Crystal  Symmetry  Case  Functional  Remark  Bulk modulus [GPa]  experimental value
erbium vanadium carbide (ErVC2)  R-3m  -  SevenNet-0 (machine-learned potential)  -  194  -
InAl3O6  R3  -  DFT (r2SCAN)  -  225  -
In6PAs3Sb2  Pmm2  -  DFT (LDA)  -  56  -
Ni (nickel)  Fm-3m  -  WC  -  211  bulk modulus = 190 GPa (polycrystal, 300 K)
ZrSeTe  P3m1  -  PBE+D3(BJ)  -  32  -
manganese cobalt boride (MnCoB)  Pnma  -  PET-OMat-S (machine-learned potential)  not the ground state  210  -
Si3P4  P31c  -  DFT-PBEsol  -  65  -
moissanite-6H (carborundum)  -  -  PBE+D3  -  219  bulk modulus = 226 GPa (6H polytype, single crystal, 300 K, single-crystal XRD in diamond anvil cell)
intermetallic Li2PdAu  Fm-3m  -  rVV10  -  69  -
ordered Sn0.1Si0.4Ge0.5  I-4m2  -  PET-MAD-S 1.6 (machine-learned potential)  -  72  -
intermetallic NiRu  P4/mmm  keeping the NiFe lattice  DFT (r2SCAN)  -  404  -
intermetallic CrSn2  P6_422  -  MACE-MPA-0 (machine-learned potential)  not the ground state  42  -